Computed values

ScRbO₂ [I4̄2d, #122] by SCAN+rVV10 (remark: doubtful: it includes the strain energy of another functional's geometry) → formation energy from the elements -2.99 eV atom⁻¹
Sb₂ScAlO₆ [R3m, #160] by RPA@r2SCAN → formation energy from the elements -2.43 eV atom⁻¹
HfTeH₂ [R3m, #160] by GGA-PBEsol → formation energy from the elements -0.60 eV atom⁻¹
MgTe [Pmmn] by HSE → formation energy from the elements -0.98 eV atom⁻¹ [measured: MgTe (P63mc): formation enthalpy = -208 kJ/mol (powder, tabulated experimental enthalpy)]
CuNaRbAs [Ama2, #40] by PET-OMat-S (machine-learned potential) → formation energy from the elements -0.28 eV atom⁻¹
ordered Ta₀.₃₇₅Nb₀.₆₂₅ [P4/mmm, #123] by MACE-MPA-0 (machine-learned potential) → formation energy from the elements 0.00 eV atom⁻¹
GaAl₂InAs₂Sb₂ [Cm, #8] by GGA-PBEsol → formation energy from the elements -0.18 eV atom⁻¹
GaAlNi₁₀As₂ [I4/mmm, #139] by HSE (remark: doubtful: it includes the strain energy of another functional's geometry) → formation energy from the elements -0.38 eV atom⁻¹
Mn₂YGeSi [I4mm, #107] by MACE-MPA-0 (machine-learned potential) → formation energy from the elements -0.59 eV atom⁻¹
LaTeO [Cmce, #64] by r²SCAN → formation energy from the elements -2.64 eV atom⁻¹
PbSn₃SSe₂Te [I4/mmm, #139] by r²SCAN → formation energy from the elements -0.41 eV atom⁻¹
Co₁₆Ru₄Zr₃Hf [P4̄3m, #215] by PET-OMat-S (machine-learned potential) → formation energy from the elements -0.17 eV atom⁻¹
Y2Fe3RuAs2P2 [C2] by GGA-PBEsol → formation energy from the elements -0.92 eV atom⁻¹
Ga₆CaBaSiGe [Amm2, #38] by PET-OMat-S (machine-learned potential) → formation energy from the elements -0.32 eV atom⁻¹
ZrTiZnGa [I-4m2] by DFT-LDA (remark: doubtful: it includes the strain energy of another functional's geometry) → formation energy from the elements -0.41 eV atom⁻¹
UPt2Sn [P63/mmc] by r²SCAN (remark: doubtful: it includes the strain energy of another functional's geometry) → formation energy from the elements -0.65 eV atom⁻¹
NiPdLaSb₂ [P4/nmm, #129] by HSE (remark: doubtful: it includes the strain energy of another functional's geometry) → formation energy from the elements -0.99 eV atom⁻¹
Cr₂CaB₆ [Immm, #71] by HSE → formation energy from the elements -0.20 eV atom⁻¹
Ga₂LaSi₂ [P3̄m1, #164] by PET-OMAD-S (machine-learned potential) → formation energy from the elements -0.40 eV atom⁻¹
Hf2ZrScAl6 [C2] by PET-OMat-S (machine-learned potential) → formation energy from the elements -0.45 eV atom⁻¹
ordered Al₁.₅In₀.₅Se₅ [P1, #1] by r2SCAN+D3(BJ) → formation energy from the elements -0.62 eV atom⁻¹
Y₆As₅Bi [C2/m, #12] by BEEF-vdW (remark: doubtful: it includes the strain energy of another functional's geometry) → formation energy from the elements -1.39 eV atom⁻¹
Pd₂Pt₂Sr₂P₃ [I4̄m2, #119] by SOGGA (remark: doubtful: it includes the strain energy of another functional's geometry) → formation energy from the elements -0.94 eV atom⁻¹
TiNbCAs [P-6m2] by rMS-RPBEl (remark: doubtful: it includes the strain energy of another functional's geometry) → formation energy from the elements -0.86 eV atom⁻¹